Simulation summary

| Compound | Symmetry | System | measured | Method | Remark | Result |
|---|---|---|---|---|---|---|
| strontium zinc tungstate (100) | No. 87 | 8.3 Å thin film | - | HSE12s | - | valence band maximum below the vacuum level 6.7 eV |
| CrMoCN | No. 156 | - | - | PET-OMat-S (machine-learned potential) | - | elastic stiffness coefficient c44 239.7 GPa; Voigt-Reuss-Hill Poisson ratio ν_VRH 0.234; speed of sound (longitudinal, polycrystalline) 8.550 km/s; transverse wave speed cT in a polycrystalline solid 5.041 km/s; Debye temperature from elastic constants 788.6 K |
| Rb₂VAs₂ | No. 72 | point defect Bi_V, 1 of 6 replaced | - | DFT-PBEsol | doubtful: it relaxed to a cell whose proportions differ from the given one's by over 8% | ΔE_sub 0.7 eV |
| Mg₂ZrO₄ (010) | No. 12 | 6.6 Å thin film | - | DFT-HSE06 | - | computed energy band gap 4.5 eV |
| Cu3AsS4 | I-42m | P substituting for As, 1 in 4 | - | DFT-HSE06 | doubtful: the average over energy may be far from the value at the Fermi level itself, and can even change the other way | electronic density of states near the Fermi level (within about 0.4 eV) 0.010 states/eV per atom |
| Ta₃Mo₈ | No. 12 | - | - | rev-vdW-DF2 | - | electronic density of states near the Fermi level (within about 0.4 eV) 0.505 states/eV per atom |
| molybdenum phosphide | No. 156 | - | - | r2SCAN+rVV10 | - | electronic density of states near the Fermi level (within about 0.4 eV) 0.388 states/eV per atom |
| L12 Ni₃Fe | - | point defect Ge_Ni, 1 of 24 replaced | - | DFT-r2SCAN | - | electronic density of states near the Fermi level (within about 0.4 eV) 0.671 states/eV per atom; spin polarisation of the electronic states near the Fermi level -57.54 %; largest atomic spin magnetic moment 3.228 μB |
| MgScAu₂Si₂ | No. 187 | - | - | HSE12s | - | electronic density of states near the Fermi level (within about 0.4 eV) 0.254 states/eV per atom |
| Ba2NiF6 | - | (0001) film, about 9 Å thick (on the ordered crystal's own axes) | - | rVV10 | - | largest atomic spin magnetic moment 1.660 μB |
| Mg2Cd3Zn3O8 | Pm | neutral Zn-on-Mg antisite (site 1 of 2), 32-atom cell | - | DD-r2SCANH | - | computed widest DOS gap near the Fermi level EF 2.776 eV; computed energy gap between occupied and unoccupied states 2.776 eV |
| TaWGe₂Si₂ | No. 123 | neutral point defect Ge_W, 24-atom host supercell, chemical potentials taken from the elemental phases | - | PET-MAD-S 1.6 (machine-learned potential) | - | E_f 4.2 eV |
| Au3O4 | P21/c | (010) surface, 13.6 Å film | - | DFT-HSE06 | doubtful: it includes the strain energy of another functional's geometry | surface formation energy 0.8 J m⁻² |
| potassium hexafluoroiridate(V) | - | (112̄0)-oriented slab, roughly 8 angstroms thick, using the ordered phase's crystallographic axes, outermost fluorine atoms replaced by chlorine | - | HISS | - | net magnetic moment μ 0.2 μ_B/atom |
| PbAl₂ZrO₆ (101̄0) | No. 164 | 9.0 Å thin film | - | vdW-DF3-opt2 | doubtful: it includes the strain energy of another functional's geometry | surface formation energy 0.3 J m⁻² |
| Sc4Ir2PdZn | R-3m | neutral Pd-on-Zn antisite, 32-atom cell, from the pure elements | - | PET-OMAD-S (machine-learned potential) | - | E_f -0.9 eV |
| TiMo₃S₂Se₆ | No. 8 | - | - | DFT-PBEsol | - | electronic density of states near the Fermi level (within about 0.4 eV) 0.347 states/eV per atom |
| Al5GaNP3As2 | Pm | - | - | mTASK | - | hole effective mass (harmonic mean over directions) 0.344 m_e |
| Ti₃VCo₄ (110) | No. 123 | 8.3 Å thin film | - | DFT-r2SCAN | doubtful | surface formation energy 2.4 J m⁻² |
| Y₂RuNi₃P₄ | No. 115 | neutral point defect Pᵢ, 30-atom host supercell, chemical potentials taken from the elemental phases | - | optB86b-vdW | doubtful: it includes the strain energy of another functional's geometry | E_f 3.2 eV |
| chalcopyrite copper indium diselenide | - | point defect Ni_Cu, 25% Ni doping | undoped CuInSe2 (chalcopyrite, I-42d): band gap 1.04 eV (single crystal, 300 K, spectroscopic ellipsometry) | PBE0-1/3 | doubtful | computed widest DOS gap near the Fermi level EF 1.788 eV; computed energy gap between occupied and unoccupied states 1.788 eV |
| Y2Fe3Al | P63/mmc | (10-10) surface, 8.9 Å film | - | vdW-DF2 | - | net magnetic moment μ 0.8 μ_B/atom |
| Zr₃Sb₄ | No. 139 | point defect Hf_Zr (14-fold site), 1 of 15 replaced | - | r2SCAN+SOC | doubtful: it includes the strain energy of another functional's geometry | ΔE_sub 0.6 eV |
| Ti3Cu | Pm-3m | W substituting for Ti, 1 in 24 | - | DFT-r2SCAN | - | ΔE_sub 0.1 eV |
| MgCu₂Zn₄ | No. 166 | - | - | r2SCAN+D3(BJ)-ATM | - | average volume per atom 14 A^3/atom |
| Rh₃Ni | No. 139 | neutral point defect V_Rh (site 1 of 2), 32-atom host supercell, Rh-rich regime | - | SevenNet-0 (machine-learned potential) | - | E_f 1.4 eV |
| HgZn4SSe4 | R3m | P substituting for Se (site 1 of 4), 1 in 12 | - | DFT (LDA) | doubtful: it includes the strain energy of another functional's geometry | ΔE_sub 1.6 eV |
| Hf₂Ru (110) | No. 123 | 9.1 Å thin film | - | DFT-r2SCAN | - | surface formation energy 2.0 J m⁻² |
| ilmenite-type ZnSnO3 | R-3 | - | - | DFT-r2SCAN | - | E_form -1.8 eV/atom |
| zinc-blende aluminum arsenide | - | point defect Ni_Al, 1 of 16 replaced | - | DFT-PBEsol | doubtful: the moment doesn't fit the electron count, so bands are partly filled on this k-mesh | total spin moment per cell 1.889 μB; largest atomic spin magnetic moment 0.829 μB |
| pyrochlore lutetium stannate | - | point defect Dy_Lu, 1 of 8 replaced | - | DFT-PBEsol | - | total spin moment per cell 5 μB; largest atomic spin magnetic moment 4.832 μB |
| BaLaAl₂Ge₂ | No. 164 | point defect Ga_Al, 1 of 8 replaced | - | DFT (LDA) | - | electronic density of states near the Fermi level (within about 0.4 eV) 0.458 states/eV per atom |